Calculated properties

mTASK predicts that the (001) surface of gallium(II) sulfide (GaS) [Pnnm] (10.9 Å slab) has an E_vac − E_VBM of 5.55 eV. Experimentally, GaS (P63/mmc) has an ionisation energy of 6.5 eV (ultraviolet photoemission in ultrahigh vacuum).
optB88-vdW gives the (100) MnSr2O3F surface [P4/nmm] (3.8 Å slab) (remark: not the ground state) an E_vac − E_VBM of 3.44 eV.
HISS gives the (11-20) surface of PbSnSe2 [R-3m] (4.3 Å film) an E_vac − E_VBM of 5.24 eV.
DFT (PBEsol) predicts that the (10-10) surface of Fr2ThI6 [P-3m1] (14.5 Å film) has an E_vac − E_VBM of 5.55 eV.
DFT (PBEsol) predicts that the (100) surface of zinc oxide (ZnO) [Pnma] (8.5 Å slab) has an E_vac − E_VBM of 5.97 eV. Experimentally, ZnO (P63mc) has an ionisation energy of 7.4 eV.
r2SCAN+D3(BJ) predicts that a two-dimensional (2D) nanosheet of GaInSeTe [P6_3mc] (3 monolayers) (remark: doubtful) has an E_vac − E_VBM of 5.87 eV.
r2SCAN meta-GGA predicts that the (101) scheelite-type scandium vanadate surface (13.2 Å slab) has an E_vac − E_VBM of 6.78 eV.
r2SCAN meta-GGA gives the (11-20) Mg2SeTe surface [P3m1] (13.2 Å slab) an E_vac − E_VBM of 6.08 eV.